hexagonal YbAuIn (10-10) surface in No. 189, 13.5 Å thin film | r2SCAN meta-GGA | surface energy: 1.1 J/m2
tetragonal Ca₄Sb₂N in No. 139 | DFT-LDA | density of states within about 0.2 eV of the Fermi level: 0.474 states/eV per atom
monoclinic ZrTaIr₂Si₂ in No. 11, Ge atom occupying a Si lattice site (9-fold site), on 1 of 8 sublattice sites | MS0 (remark: doubtful: it includes the strain energy of another functional's geometry) | substitution energy: 0.4 eV
Sn3Ge2Se10 in C2/m | r²SCAN+D3(BJ) | mean spacing of the layers: 6.190 Å
orthorhombic KLaTi₂O₆ in No. 44, neutral K antisite on the La site, 40 atoms/cell | r2SCAN meta-GGA | mean outward shift of the defect site's first shell of neighbours: 0.111 Å | largest shift of a host atom: 0.450 Å
tetragonal NiTa₂O₆ in No. 136, Cu atom occupying a Ni lattice site, on 1 of 4 sublattice sites | r2SCAN meta-GGA | lattice constant a: 4.728 Å | lattice constant c: 9.106 Å | mean distance from the doped site to its 6 nearest neighbours: 2.096 Å | change in volume per atom: 0.267 %
orthorhombic Pt₅Cu₆Zn in No. 71 | r²SCAN+D3(BJ)+SOC (remark: doubtful: it includes the strain energy of another functional's geometry) | formation energy: -0.2 eV/atom
rhombohedral Ba₂LaTaO₆ in No. 148 | r²SCAN+rVV10+SOC | calculated widest gap near the Fermi level: 4.176 eV | calculated gap between filled and empty levels: 4.176 eV
rhombohedral OsTlO₃ (11-20) surface in No. 148, 10.9 Å thin film | HISS (remark: doubtful: the gap is so narrow that the bands may be crossed or inverted) | calculated band gap: 0.1 eV
LaF3 in P-3c1, O substituting for F (next to 6 F and 3 La), 1 in 54 | BEEF-vdW | calculated widest gap near the Fermi level: 3.719 eV | calculated gap between filled and empty levels: 1.295 eV [measured: undoped LaF3 (P-3c1): band gap 10.0 eV (approximate value)]
hexagonal MoRuGe (11-20) surface in No. 187, 6.3 Å thin film | r2SCAN meta-GGA | density of states within about 0.2 eV of the Fermi level: 0.759 states/eV per atom
rhombohedral ZrSe₂ in No. 166, sheet, 1-layer | rVV10 | electron affinity: 5.2 eV [measured: ZrSe2 (P-3m1): electron affinity 5.02 eV ((001) face, photoemission threshold minus known band gap)]
Ir3Co2 in R-3m | PET-OMat-S (machine-learned potential) | elastic constant C44: 136.2 GPa | Poisson's ratio (Hill average): 0.233 | longitudinal speed of sound in a polycrystal: 5.121 km/s | transverse speed of sound in a polycrystal: 3.023 km/s | elastic Debye temperature: 421.4 K
monoclinic InVO₄ in No. 12, Cd atom occupying an In lattice site (site 1 of 2), on 1 of 4 sublattice sites | RS-DDH | calculated gap between filled and empty levels: 3.005 eV | net spin moment of the cell: 1 μB | largest spin moment on one atom: 0.398 μB
LaCrS3 in Pnma, P substituting for S (next to 2 Cr), 1 in 24 | WC | calculated gap between filled and empty levels: 0.068 eV
orthorhombic Sc₂InAl₂N₅ in No. 44 | HSE06 hybrid DFT | calculated widest gap near the Fermi level: 2.588 eV | calculated gap between filled and empty levels: 2.588 eV